According to r2SCAN, monoclinic Cu6Ge19O32(001) surface in P2/m has an E_vac − E_F of 4.7 eV.
In the lab, YOF (R-3m) shows a band gap of 7.2 eV (powder). At the HSE06 level, monoclinic YOF in C2/c shows a theoretical direct band gap of 6.76 eV.
According to r2SCAN, triclinic SrCaTa4Si8O28 in P1 has a theoretical density of 4.26 g/cc, a formation energy ΔE_cp relative to the most competing phases of 36 meV/atom and an energy of cohesion of 6.74 eV/atom.
According to r²SCAN+rVV10, Nd2Bi in I4/mmm (remark: 4f levels left out) has a theoretical VBM–CBM gap of 0.0 eV.
According to r2SCAN, VRu2Rh8Ir in Pmm2 has a net magnetization of 0.0 Bohr magnetons per atom.
According to HSE06, cubic Ca2HgGe in Fm-3m has a theoretical direct band gap of 0.05 eV.
At the Boltzmann equation in PET-MAD, on a structure that the potential relaxed and DFT didn't level, orthorhombic InSiSb in Imm2 (temperature: 300) shows a MLIP-BTE fraction of phonon thermal conductivity arising from intermode tunneling at room temperature of 0.34 %, a relative contribution of four-phonon processes to the scattering of heat-carrying modes at room temperature, from the Boltzmann transport equation with a machine-learned potential of 17.5 %, a κ-weighted median phonon MFP (MLIP, BTE, 300 K) of 150.0 nm, a κ_L along a at room temperature (MLIP, BTE) of 16.07 W/m·K, a κ_L along b at room temperature (BTE, MLIP) of 10.24 W/m·K and a lattice thermal conductivity κ_L in the c direction at room temperature from the phonon BTE with a machine learning interatomic potential of 12.09 W/m·K.
According to r²SCAN+rVV10, CuCd3AlTe5 in P1 has a rigidity modulus of 18 GPa and an E-modulus of 47 GPa.